First-principles data

LuF₃ (P-3m1, #164) by HSE06@PBE → theoretical band gap 10.03 eV
Zr₂Ni₂GeSi (Pmn2₁, #31) by MACE-MPA-0 (machine-learned potential) → lowest optical phonon at the zone centre (negative if imaginary) 87.16 cm⁻¹
CoFe (Cmmm, #65), pressure: 4 GPa by PBEsol → density of states within about 0.2 eV of the Fermi level 0.930 states/eV per atom, mean Fermi velocity 3.548 10⁵ m/s, spin polarisation near the Fermi level -60.07 %, largest spin moment on one atom 2.491 μB; vs measured: Fe0.5Co0.5 (alloy) at ambient pressure: ordered moment 2.9 μB (for Fe, neutron diffraction)
W₄S₃Se₅ (P3m1, #156), P3m1 ordering, 15% unlike pairs by PBE → theoretical smallest direct gap 1.301 eV
TaMo₃S₈ (Pmm2, #25) by r2SCAN+D3(BJ) → formation energy -1.11 eV per atom
MgCd₂HgS₄ (P3m1, #156) by PET-OMat-S (machine-learned potential) → shear modulus (Hill average) 17.08 GPa, Young's modulus (Hill average) 46.25 GPa, elastic constant C11 77.08 GPa, elastic constant C12 44.96 GPa, elastic constant C13 36.54 GPa, elastic constant C33 84.41 GPa
Cu6InBi (Pmm2) by PET-OMat-S (machine-learned potential) → bulk modulus 90 GPa
GaBO₃ (R-3c, #167), keeping the AlBO₃ lattice by PBEsol → mean distance to the nearest neighbour 1.478 Å, mean distance from the Ga site to its 6 nearest neighbours 1.935 Å
TaWC₂ (R-3m, #166) by PBE (remark: doubtful: the k-mesh, or the interpolation on it, may be too coarse) → density of states within about 0.2 eV of the Fermi level 0.380 states/eV per atom
wurtzite BN, uniaxial [1-100] strain of +2%, laterally clamped by LDA → energy relative to the unstrained cell 6.681 meV/atom, uniaxial stress, positive in tension 18.70 GPa
TaNiAl2 (I4/mmm), at 3 GPa by PBEsol → change in volume -1.829 %
olivine FePO₄ by r²SCAN (remark: not the ground state) → volume 11.0 Å³ per atom; vs measured: volume 11.32 Å³/atom (diffraction)
Hf2ZrNbO8 (P-4m2) by PBEsol → volume 10.7 Å³ per atom
Pb₂NbTiO₆ (R3m, #160) by PBEsol → volume 12.6 Å³ per atom
Cu₂O (Pn-3m, #224) by HSE06 → theoretical band gap 1.99 eV; vs measured: band gap 2.2 eV (direct)
Fe₂CoNi (P4mm, #99), +3% axial strain in the [110] direction by MEAM (force field) → energy relative to the unstrained cell 4.587 meV/atom, uniaxial stress, positive in tension 4.498 GPa
Zr2WC3 (I4/mmm) by MACE-MPA-0 (machine-learned potential) → formation energy -0.54 eV per atom
Hf3ZrS3Se5 (P3m1), +1.2% biaxial strain in the (0001) plane by HSE06@PBE → theoretical band gap 1.12 eV
WGeSi (C2/m, #12), (010) biaxial strain, ε = -1.2% by PBEsol → density of states within about 0.4 eV of the Fermi level 0.181 states/eV per atom, energy relative to the unstrained cell 6.215 meV/atom, mean in-plane stress, positive in tension -5.908 GPa
AlGa (P4/mmm, #123), pressure: 2 GPa by PBE (remark: without LO-TO splitting) → highest zone-center phonon 249 cm⁻¹
CsRbAgAuCl₆ (F-43m, #216) by r²SCAN → volume 26.8 Å³ per atom
ReMo3O12 (Pm) by r2SCAN+rVV10 → volume 12.1 Å³ per atom
SrBaMn2O5 (Pmmm) by MACE-MPA-0 (machine-learned potential) → volume 14.0 Å³ per atom
Ge₂SbScSe₅ (P3m1, #156) by PBE → hole mass (harmonic mean over directions) 0.789 m_e
Cd₂Mg₂S₃Te (P3m1, #156) by PBE → volume 26.8 Å³ per atom
W3O8 (Cmmm) by PBE → lattice constant a 6.544 Å, lattice constant b 10.29 Å, lattice constant c 3.812 Å, density 8.791 g/cm³, mean distance to the nearest neighbour 1.921 Å, shortest distance from W to its first shell of neighbours 1.902 Å
Sr₄As₂O (I4/mmm, #139) by PBEsol (remark: doubtful) → mean electronic relative permittivity 8.636
CdMn₅Se₆ (C2/m, #12) by WC (remark: not the ground state) → density of states within about 0.4 eV of the Fermi level 0.533 states/eV per atom, spin polarisation near the Fermi level 2.93 %, largest spin moment on one atom 4.171 μB
HgBi2TiO6 (P4mm), at 2 GPa by PET-OMat-S+D3(BJ) (machine-learned potential) → volume 14.8 Å³ per atom
hexagonal Dy₂O₃ by PBE → density of states within about 0.2 eV of the Fermi level 4.916 states/eV per atom, spin polarisation near the Fermi level -100 %, largest spin moment on one atom 4.877 μB
LiRuIn2 (Fm-3m) by PET-MAD-S 1.6 (machine-learned potential) → shear modulus (Hill average) 38.49 GPa, Young's modulus (Hill average) 102.6 GPa, elastic constant C11 124.9 GPa, elastic constant C12 91.42 GPa, elastic constant C44 66.51 GPa, Poisson's ratio (Hill average) 0.333
BaPbTi₂O₆ (Pmm2, #25) by PBE → theoretical band gap 2.10 eV